[MACE-MPA-0+D3(BJ) (machine-learned potential)] K₄PtNiH₄ in P4/mmm: lowest optical phonon frequency at Γ (imaginary shown as negative) = 32.19 1/cm
[DFT (PBEsol)] Ga₂NAs in Pmn2₁: calculated electronic band gap = 0.0 eV
[optB88-vdW] body-centered cubic elemental silicon in Im-3m: volume per atom = 16 A^3/atom; vs measured: Si (Fd-3m): volume 20.02 Å³/atom (diffraction)
[PBE+D3] Li8SiGeO8 in Amm2: harmonic mean of the directional hole effective masses = 2.916 mₑ
[r2SCAN meta-GGA] ZrPtSi in Pnma: volume per atom = 16 A^3/atom; vs measured: volume 16.17 Å³/atom (295 K, diffraction)
[GW (G0W0@PBEsol)] Sr₂HfGeO₆ in Fm-3m, at 5 GPa: calculated electronic band gap = 6.7 eV
[DFT (PBEsol)] beta′-ZnAg in Pm-3m: DOS within ~0.2 eV of EF = 0.240 states/eV per atom, VRH shear modulus G = 27.95 GPa, E_VRH = 77.60 GPa, elastic tensor component C11 = 123.7 GPa, elastic tensor component C12 = 111.8 GPa, elastic tensor component C44 = 67.39 GPa; vs measured: C11 101.9 GPa (ultrasonic pulse-echo data of Matsuo 1980), C44 54.8 GPa (ultrasonic pulse-echo data of Matsuo 1980)
[DFT (PBE)] cubic PbHfO3 in Pm-3m, at 8 GPa: calculated lowest direct bandgap = 2.497 eV; vs measured: PbHfO3 (perovskite, Pbam) at ambient pressure: band gap 3.4 eV (optical measurement)
[GFN1-xTB (tight binding)] zincblende gallium mononitride, +2.25% uniaxial strain along [111]: volume per atom = 13 A^3/atom; vs measured: unstrained GaN (P63mc): volume 11.52 Å³/atom (diffraction)
[r2SCAN meta-GGA] silver antimony disulfide in R3m: volume per atom = 26 A^3/atom; vs measured: AgSbS2 (C2/c): volume 23.17 Å³/atom (diffraction)
[DFT (PBEsol)] AlBN₂ in P3m1, at 4 GPa: harmonic mean of the directional hole effective masses = 0.848 mₑ
[PBE+U] Ca₃Mn₂InO₈ in Pmm2: largest atomic spin magnetic moment = 3.500 μB
[DFT (PBE)] Ca₂CdSb in Amm2: calculated electronic band gap = 0.0 eV
[r2SCAN meta-GGA] delafossite CuTaN2 in R-3m, +0.8% biaxial strain in the (10-10) plane: a = 3.138 Å, c-axis length = 17.57 Å, calculated density = 9.002 g/cm^3, average nearest-neighbour interatomic distance = 1.924 Å, shortest Ta–neighbor distance in the first coordination shell = 2.099 Å, largest Ta–ligand distance in the first coordination shell = 2.109 Å; vs measured: unstrained CuTaN2 (R-3m): a = 3.136, c = 17.438 Å (293 K, diffraction)
[DFT (PBEsol)] ZrTiNb₄N₆ in C2, +1.6% biaxial strain in the (001) plane: DOS within ~0.4 eV of EF = 0.419 states/eV per atom, strain energy = 7.497 meV per atom, mean in-plane stress (negative in compression) = 6.830 GPa
[GFN1-xTB (tight binding)] BAl₅P₆ in Cm: bulk modulus = 78 GPa
[DFT-LDA] 2H-SnS2 in P-3m1, +1.5% shear strain between [11-20] and [0001] (remark: doubtful: it includes the strain energy of another functional's geometry): strain energy = 0.119 meV per atom
[DFT (PBEsol)] HfNb5N6 in P-6m2, +1.2% uniaxial strain along [11-20]: DOS within ~0.4 eV of EF = 0.248 states/eV per atom, strain energy = 2.218 meV per atom, uniaxial tensile stress (negative in compression) = 6.031 GPa
[r2SCAN+rVV10] calcium boride in Pm-3m, +1.6% biaxial strain in the (110) plane: strain energy = 4.791 meV per atom, mean in-plane stress (negative in compression) = 4.613 GPa
[PET-OMat-S (machine-learned potential)] Sn₃Ge₂SiN₈ in C2/m: VRH shear modulus G = 117.2 GPa, E_VRH = 291.7 GPa
[DFT (PBEsol)] Li2TaNbO6 in C2, +1% uniaxial strain along [010]: calculated electronic band gap = 3.7 eV
[GFN1-xTB (tight binding)] boron nitride in P-6m2: bulk modulus = 125 GPa; vs measured: BN (zinc blende, F-43m): bulk modulus 400 GPa (300 K, adiabatic, derived from elastic constants)
[PET-OMat-S (machine-learned potential)] W₂Ti₂Si₃Ge in Pm: bulk modulus = 157 GPa
[DFT (PBE)] In3BN4 in P3m1: lowest optical phonon frequency at Γ (imaginary shown as negative) = -305.8 1/cm